First-principles data

## Ta2SiS2 (space group R-3m), -1% biaxial strain in the (0001) plane
PBE+D3(BJ) results
lattice constant a: 3.468 Å
lattice constant c: 25.88 Å
density: 8.392 g/cm³
mean distance to the nearest neighbour: 2.494 Å
shortest distance from Ta to its first shell of neighbours: 2.487 Å
longest distance from Ta to its first shell of neighbours: 2.503 Å

## NaBiGe<sub>2</sub>P<sub>4</sub> (space group I-4, No. 82)
DFT-PBE results
lattice constant a: 6.521 Å
lattice constant c: 9.070 Å
density: 4.315 g/cm³
mean distance to the nearest neighbour: 2.459 Å

## M'-type gadolinium tantalate, +1.5% isotropic strain within the (100) plane
DFT-PBEsol results
lattice constant a: 5.099 Å
lattice constant b: 5.558 Å
lattice constant c: 5.416 Å
density: 8.769 g/cm³
mean distance to the nearest neighbour: 1.990 Å
shortest distance from O to its first shell of neighbours: 1.878 Å
expt.: GdTaO4 (P2/c): a = 5.17 Å (on the paper's own axes)

## YScAlN<sub>3</sub> (space group Imm2, No. 44), at a pressure of 4 GPa
DFT-PBEsol results
lattice constant a: 3.123 Å
lattice constant b: 4.593 Å
lattice constant c: 9.383 Å
density: 5.005 g/cm³
mean distance to the nearest neighbour: 2.141 Å
shortest distance from N to its first shell of neighbours: 2.067 Å

## TiNiGe<sub>2</sub> (space group Pmn2<sub>1</sub>, No. 31)
DFT-r2SCAN results
lattice constant a: 3.859 Å
lattice constant b: 5.921 Å
lattice constant c: 5.159 Å
density: 7.094 g/cm³
mean distance to the nearest neighbour: 2.439 Å
shortest distance from Ni to its first shell of neighbours: 2.396 Å

## BiSbO4 (space group P-4m2), at 12 GPa
DFT-PBE results
lattice constant a: 3.607 Å
lattice constant c: 5.615 Å
density: 8.971 g/cm³
mean distance to the nearest neighbour: 2.170 Å
shortest distance from Sb to its first shell of neighbours: 2.067 Å
longest distance from Sb to its first shell of neighbours: 2.067 Å

## CdSeMoO<sub>6</sub>, two-dimensional structure
DFT-r2SCAN results
lattice constant a: 5.184 Å
mean distance to the nearest neighbour: 1.806 Å
height between the outermost atoms: 7.843 Å
shortest distance from Mo to its first shell of neighbours: 1.701 Å
longest distance from Mo to its first shell of neighbours: 1.894 Å

## LaYHf<sub>2</sub>O<sub>7</sub> (space group Imma, No. 74), +0.5% isotropic strain within the (100) plane
DFT-PBEsol results
lattice constant a: 7.420 Å
lattice constant b: 7.487 Å
lattice constant c: 10.61 Å
density: 7.854 g/cm³
mean distance to the nearest neighbour: 2.121 Å
shortest distance from O to its first shell of neighbours: 2.057 Å

## EuPbSeTe (space group R3m, No. 160), -1.5% isotropic strain within the (0001) plane
DFT-PBEsol results
lattice constant a: 4.351 Å
lattice constant c: 22.15 Å
density: 7.761 g/cm³
mean distance to the nearest neighbour: 3.063 Å
shortest distance from Te to its first shell of neighbours: 3.182 Å
longest distance from Te to its first shell of neighbours: 3.207 Å

## PtNi<sub>3</sub>Si<sub>4</sub> (space group Pm, No. 6), +0.75% isotropic strain within the (001) plane
DFT-r2SCAN results
lattice constant a: 5.275 Å
lattice constant b: 3.427 Å
lattice constant c: 5.679 Å
density: 7.822 g/cm³
mean distance to the nearest neighbour: 2.304 Å
shortest distance from Pt to its first shell of neighbours: 2.373 Å

## TiCoSi4 (space group F222), at 20 GPa
DFT-PBEsol results
lattice constant a: 4.389 Å
lattice constant b: 7.541 Å
lattice constant c: 8.326 Å
density: 5.281 g/cm³
mean distance to the nearest neighbour: 2.434 Å
mean distance from the Co site to its 10 nearest neighbours: 2.488 Å

## Hf<sub>2</sub>ZrTiO<sub>8</sub> (space group I-4, No. 82)
DFT-PBEsol results
lattice constant a: 5.007 Å
lattice constant c: 10.36 Å
density: 7.981 g/cm³
mean distance to the nearest neighbour: 1.973 Å
shortest distance from Ti to its first shell of neighbours: 1.850 Å
longest distance from Ti to its first shell of neighbours: 1.850 Å